Calculated properties

With MS0, we obtain for a (11$\bar{2}$0)-oriented surface of GaAl$_5$ (#187) (5.7 Å film) a calculated band gap of 0.0 eV.

Calculations on CoAg3Ti4 (C222) with LDA yield a calculated band gap of 0.0 eV.

With HSEsol, we obtain for CrB-type MnB a calculated band gap of 0.0 eV. Experiment gives MnB (Pnma) a band gap of 0 eV (a metal, no gap).

With HSE06+D3, we obtain for a two-dimensional (2D) nanosheet of SnGeSe$_4$ (#11) (1 layer) a calculated band gap of 1.0 eV.

Calculations on a (110)-oriented surface of Hf$_2$ZrNi (#123) (6.7 Å film) with PBEsol yield a calculated band gap of 0.0 eV.

Calculations on a (110) slab of ScAuZnAl (about 9 Å thick) with HSE06 yield a calculated band gap of 0.0 eV.

With PBEsol, we obtain for Pb$_3$CdSnS$_5$ (#160) a calculated band gap of 0.2 eV.

Calculations on CoGaGe (#129) with HSE06 yield a calculated band gap of 0.0 eV.

Calculations on a (100)-oriented surface of V$_5$Sn (#65) (6.5 Å film) with PBEsol yield a calculated band gap of 0.0 eV.

Calculations on RbNaCdO2 (C2/c) with GW (G0W0@r²SCAN) yield a calculated band gap of 2.7 eV.

With HSE06, we obtain for MgPb$_2$S$_2$Se (#164) a calculated band gap of 0.8 eV.

With HSE06, we obtain for a (001)-oriented surface of Hf$_2$O (#58) (7.9 Å film) a calculated band gap of 0.0 eV.

Calculations on a (100)-oriented surface of Ag$_4$Cu$_3$ (#107) (7.1 Å film) with HSE06 yield a calculated band gap of 0.0 eV.

Calculations on a (100)-oriented surface of Mn$_2$Hg$_5$ (#127) (9.7 Å film) with r²SCAN yield a calculated band gap of 0.0 eV.

With HSE06, we obtain for a (010)-oriented surface of PtNiCu$_6$ (#12) (9.1 Å film) a calculated band gap of 0.0 eV.

Calculations on HfTi2Fe3IrRh2Ga3 (Cm) with HSE06 yield a calculated band gap of 0.9 eV.

With WC, we obtain for alpha-TeO$_2$ (#92) a calculated band gap of 2.7 eV. Measurements on it find an optical gap of 3.69 eV (from a Tauc plot for an indirect gap, at room temperature, by diffuse reflectance, on a powder).

Calculations on γ-CuI (F-43m) with LDA yield a calculated band gap of 1.6 eV. As measured, CuI (F-43m) has a band gap of 2.95 eV (298 K).

Calculations on PdNi$_2$RhO$_6$ (#146) with PBEsol+DMFT yield a calculated band gap of 0.0 eV.

Calculations on a (100)-oriented surface of CoVO$_4$ (#12) (16.6 Å film) with PBEsol yield a calculated band gap of 0.2 eV.

With HSE06, we obtain for a (100)-oriented surface of YNi$_2$Al$_2$ (#139) (5.9 Å film) a calculated band gap of 0.0 eV.

Calculations on the (001) surface of TaIr (Pmma) (4.8 Å film) with HSE12s yield a calculated band gap of 0.0 eV.

With HSE06, we obtain for a (110)-oriented surface of Mg$_4$ZnSn$_3$ (#123) (11.3 Å film) a calculated band gap of 0.0 eV.

Calculations on a (110)-oriented surface of SnSSe (#216) (9.4 Å film) with mTASK yield a calculated band gap of 1.4 eV. In experiments on SnSSe (alloy, P-3m1), the band gap is 1.59 eV (nanostructure, diffuse reflectance).

With r²SCAN, we obtain for Pt10CuAg (Cm) a calculated band gap of 0.0 eV.

Calculations on a two-dimensional (2D) nanosheet of MgV$_2$O$_2$F$_8$ (#12) (1 layer) with HSE06+D3(BJ) yield a calculated band gap of 5.5 eV.

With HSE06, we obtain for CdZnGe$_2$As$_4$ (#82) a calculated band gap of 0.7 eV.

With HSE12s, we obtain for La$_4$YSe$_5$ (#87) a calculated band gap of 0.0 eV.

Calculations on In2Ga2BAs5 (I-4m2) with r²SCAN+D3(BJ) yield a calculated band gap of 0.2 eV.

With rev-vdW-DF2, we obtain for a two-dimensional (2D) nanosheet of Ge$_2$SeTe (#26) (1 layer) a calculated band gap of 0.9 eV.

Calculations on the (110) surface of TaRu5Si4 (P4/mmm) (6.2 Å film) with r²SCAN+D3(BJ)-ATM+SOC yield a calculated band gap of 0.0 eV.

With HSE06, we obtain for a (001)-oriented surface of Rb (#139) (21.3 Å film) a calculated band gap of 0.0 eV. Experimentally, bulk Rb (Im-3m) has a band gap of 0 eV (a metal, no gap).